Formula, Space group, System, Functional, Remark, Highest phonon wavenumber at q = 0 (without LO–TO splitting) [cm⁻¹], measured
CuCoSbP, P3m1, -, SevenNet-0 (machine-learned potential), without LO-TO splitting, 304, -
rock-salt BaSe, Fm-3m, +0.8% biaxial strain in the (001) plane, MACE-MPA-0 (machine-learned potential), without LO-TO splitting, 109, unstrained BaSe (Fm-3m): highest zone-centre phonon = 100 cm⁻¹ (infrared reflection TO mode)
tetragonal hafnium(IV) oxide, -, -, PBE, without LO-TO splitting, 651, HfO2 (P21/c): highest zone-centre phonon = 773 cm⁻¹ (Raman scattering)
Pt2CoFeB2, Fmm2, -, PET-OMat-S (machine-learned potential), without LO-TO splitting, 442, -
GaAlP2, P3m1, -, GFN1-xTB (tight binding), without LO-TO splitting, 369, -
In2SeS, P-6m2, -, PET-OMat-S+D3(BJ) (machine-learned potential), without LO-TO splitting, 269, -
TaGaK4Cl12, R-3m, -, PET-MAD-S 1.6 (machine-learned potential), without LO-TO splitting, 373, -
MgZnO2, P3m1, -2.4% uniaxial strain along [11-20], PBE, without LO-TO splitting, 524, -
Cd2HgS2Se, P3m1, -0.8% biaxial strain in the (0001) plane, PBE+D3(BJ), without LO-TO splitting, 291, -
In2TeSe, R3m, -, PBE+D3(BJ), without LO-TO splitting, 208, -
ZnPbSeTe, R3m, -, MACE-MPA-0 (machine-learned potential), without LO-TO splitting, 183, -
L12 MnNi3, Pm-3m, -, MEAM (force field), without LO-TO splitting, 318, -